Computed values

NNbO2Sr (space group I4cm, no. 108) (+1% uniaxial strain along [110], other dimensions held) was studied in HSE06 (remark: without LO-TO splitting), where its highest-frequency Γ mode without LO–TO splitting equals 960 cm-1.
Within r²SCAN, zircon-type calcium chromate(VI) is found to have a frequency of the lowest Γ-point optical mode (negative values denote imaginary frequencies) of 54.90 cm-1, a direction-averaged lattice contribution to the thermal conductivity at room temperature of 5.431 W m-1 K-1, a κ_lat ⊥ c at room temperature of 4.940 W m-1 K-1, a c-axis lattice thermal conductivity at room temperature of 6.412 W m-1 K-1 and an average κ_L at room temperature (isotopically pure) of 5.449 W m-1 K-1.
HgMgSe2 (space group P2_1/m, no. 11) was studied in r²SCAN, where its cell length a equals 4.046 Å, its b equals 6.862 Å, its c-axis length equals 7.128 Å, its mass density equals 6.426 g cm⁻³, its average nearest-neighbor distance equals 2.565 Å and its ∠(a, c) of the conventional cell equals 91.37 deg.
AlCd8 (space group I4/mmm, no. 139) was studied in WC, where its N(E) within ~0.2 eV of E_F equals 0.336 states/eV per atom.
CdHg6Te7 (space group R3m, no. 160) was studied in r²SCAN, where its frequency of the lowest Γ-point optical mode (negative values denote imaginary frequencies) equals 13.19 cm-1.
Within PET-MAD-S 1.6 (machine-learned potential), AlGa2Sb5Y2 (space group R3m, no. 160) is found to have a V/N of 33.9 Å³/atom.
Al2InO6Sc (space group P-3m1, no. 164) was studied in r²SCAN+rVV10, where its harmonic mean of the directional hole effective masses equals 1.588 m_0.
Within PET-OMat-S (machine-learned potential), Na6S2Se (space group I4/mmm, no. 139) is found to have a formation enthalpy of -1.08 eV/atom.
Ba2CoIr3As4 (space group C222) was studied in PBEsol+SOC, where its N(E) within ~0.4 eV of E_F equals 0.608 states/eV per atom, its max. atomic spin moment m_s equals 0.556 μB and its maximum absolute local orbital moment equals 0.031 μB.
Within GGA-PBEsol, Mg3TaPd4 (space group P4/mmm) is found to have a formation enthalpy of -0.59 eV/atom.
Within GGA-PBEsol, Cu3GaTi2 (space group P4/mmm, no. 123) is found to have a bulk modulus of 133 GPa.
RbCuC2 (space group P42/mmc) was studied in HSE06, where its cell length a equals 4.937 Å, its mass density equals 2.772 g cm⁻³, its average nearest-neighbor distance equals 1.911 Å and its avg. distance from Cu to its 2 NNs equals 1.848 Å. Experimentally, it has a = 4.926, c = 8.285 Å (diffraction).
Within MACE-MPA-0 (machine-learned potential), B2FeMn (space group Amm2, no. 38) (+3% biaxial strain in the (001) plane) is found to have a frequency of the lowest Γ-point optical mode (negative values denote imaginary frequencies) of 173.5 cm-1.
BaNiO8Si2Sr2 (space group P-3m1, no. 164) was studied in HSE06, where its max. atomic spin moment m_s equals 1.789 μB.
AgAu2In2Sn (space group P-4m2, no. 115) was studied in PET-OMat-S (machine-learned potential), where its bulk modulus equals 61 GPa.
AlB2-type TaB2 (space group P6/mmm) was studied in rev-vdW-DF2, where its V/N equals 9.1 Å³/atom. Measurements on it find a volume of 8.93 Å³/atom (diffraction).